Simulation summary

Al6Re [Cmcm] (+0.8% uniaxial strain along [100]) was studied in GGA-PBE, where its lattice parameter along the a axis equals 7.690 Å, its lattice constant b equals 6.613 Å, its c lattice constant equals 9.067 Å, its density equals 5.015 g/cm3, its avg. NN distance rNN equals 2.587 Å and its minimum first-shell coordination distance d_min of Re equals 2.538 Å. Experimentally, unstrained Al6Re (Cmcm) has a density of 5.1 g/cm³ (X-ray).
Within rVV10, In3Au3Co2 [P3m1] (+1.5% uniaxial strain along [0001]) is found to have a lattice parameter along the a axis of 3.895 Å, a c lattice constant of 13.14 Å, a density of 10.13 g/cm3, an avg. NN distance rNN of 2.651 Å, a minimum first-shell coordination distance d_min of Au of 2.478 Å and a longest Au–X distance (X = first-shell neighbor) of 3.061 Å.
ordered Sc0.25Ga0.75N [P-6m2] (at 4.5 GPa) was studied in GGA-PBE, where its lattice parameter along the a axis equals 3.456 Å, its c lattice constant equals 8.992 Å, its density equals 5.536 g/cm3, its avg. NN distance rNN equals 1.996 Å, its minimum first-shell coordination distance d_min of N equals 1.996 Å and its longest N–X distance (X = first-shell neighbor) equals 2.297 Å.
AgPtMo2 [Pmm2] was studied in GGA-PBE, where its lattice parameter along the a axis equals 2.745 Å, its lattice constant b equals 4.559 Å, its c lattice constant equals 5.055 Å, its density equals 12.99 g/cm3, its avg. NN distance rNN equals 2.745 Å and its minimum first-shell coordination distance d_min of Pt equals 2.745 Å.
Within GGA-PBE, 2H-copper aluminum dioxide is found to have a lattice parameter along the a axis of 2.882 Å, a c lattice constant of 11.41 Å, a density of 4.957 g/cm3 and an avg. NN distance rNN of 1.895 Å. In experiments on it, a = 2.858, c = 11.293 Å (diffraction). In experiments on CuAlO2 (delafossite, R-3m), the density is 5.06 g/cm³.
ZnMgCd2S2Se2 [Fmm2] was studied in GGA-PBE, where its lattice parameter along the a axis equals 8.294 Å, its lattice constant b equals 8.362 Å, its c lattice constant equals 11.78 Å, its density equals 4.364 g/cm3, its avg. NN distance rNN equals 2.474 Å and its minimum first-shell coordination distance d_min of Se equals 2.485 Å.
Within GGA-PBEsol, NaNO2 [Imm2] (-1.6% uniaxial strain along [001]) is found to have a lattice parameter along the a axis of 3.564 Å, a lattice constant b of 5.429 Å, a c lattice constant of 5.433 Å, a density of 2.180 g/cm3, an avg. NN distance rNN of 1.568 Å and a minimum first-shell coordination distance d_min of O of 1.266 Å. Measurements on NaNO2 (Imm2) find a = 3.665, b = 5.358, c = 5.67 Å (diffraction, on the paper's own axes). Measurements on unstrained NaNO2 (Imm2) find a density of 2.168 g/cm³ (given as specific gravity).
SnHfSiO6 [P2] was studied in GGA-PBEsol, where its lattice parameter along the a axis equals 5.596 Å, its lattice constant b equals 6.310 Å, its c lattice constant equals 5.710 Å, its density equals 3.889 g/cm3, its avg. NN distance rNN equals 1.760 Å and its ∠(a, c) of the conventional cell equals 116.9 degrees.
Within r2SCAN meta-GGA, NbZrPb2O6 [P4/mmm] (at 8 GPa) is found to have a lattice parameter along the a axis of 5.735 Å, a c lattice constant of 4.059 Å, a density of 8.638 g/cm3, an avg. NN distance rNN of 2.174 Å, a minimum first-shell coordination distance d_min of O of 1.983 Å and a longest O–X distance (X = first-shell neighbor) of 2.072 Å.
Within rev-vdW-DF2, W3MoTe8 [Pmm2] (+3% biaxial strain in the (010) plane) is found to have a lattice parameter along the a axis of 3.642 Å, a lattice constant b of 13.89 Å, a c lattice constant of 6.309 Å, a density of 8.683 g/cm3, an avg. NN distance rNN of 2.755 Å and a minimum first-shell coordination distance d_min of Mo of 2.753 Å.
B4NPAs2 [Pmm2] (at 6 GPa) was studied in PBE+D3(BJ) (remark: doubtful: the k-mesh, or the interpolation on it, may be too coarse), where its lattice parameter along the a axis equals 3.094 Å, its c lattice constant equals 5.428 Å, its minimum first-shell coordination distance d_min of P equals 1.751 Å and its longest P–X distance (X = first-shell neighbor) equals 1.765 Å.
Sn3AlV12 [Pmmm] (+1.5% biaxial strain in the (100) plane) was studied in r2SCAN meta-GGA, where its lattice parameter along the a axis equals 4.829 Å, its lattice constant b equals 5.009 Å, its c lattice constant equals 9.870 Å, its density equals 6.916 g/cm3, its avg. NN distance rNN equals 2.462 Å and its minimum first-shell coordination distance d_min of Al equals 2.658 Å.
Within DFT-LDA, Zn3Hg2SeTe4 [Imm2] is found to have a lattice parameter along the a axis of 4.305 Å, a lattice constant b of 4.323 Å, a c lattice constant of 30.52 Å, a density of 6.941 g/cm3, an avg. NN distance rNN of 2.614 Å and a minimum first-shell coordination distance d_min of Zn of 2.474 Å.
Within GGA-PBEsol, Ni4GeSi3 [Pm] (-3% biaxial strain in the (001) plane) is found to have a lattice parameter along the a axis of 5.025 Å, a lattice constant b of 3.258 Å, a c lattice constant of 5.781 Å, a density of 6.872 g/cm3, an avg. NN distance rNN of 2.260 Å and a minimum first-shell coordination distance d_min of Ge of 2.302 Å.
Within GGA-PBEsol, ErCsSe4 [P4/nbm] (remark: not the ground state) is found to have a lattice parameter along the a axis of 6.134 Å, a c lattice constant of 8.989 Å, a density of 6.050 g/cm3, an avg. NN distance rNN of 2.699 Å, a minimum first-shell coordination distance d_min of Er of 2.939 Å and a longest Er–X distance (X = first-shell neighbor) of 2.939 Å.
GaAl2PAs2 [P3m1] (-0.75% uniaxial strain along [0001]) was studied in GGA-PBE, where its lattice parameter along the a axis equals 4.006 Å, its c lattice constant equals 9.733 Å, its density equals 3.738 g/cm3, its avg. NN distance rNN equals 2.429 Å, its minimum first-shell coordination distance d_min of As equals 2.459 Å and its longest As–X distance (X = first-shell neighbor) equals 2.473 Å.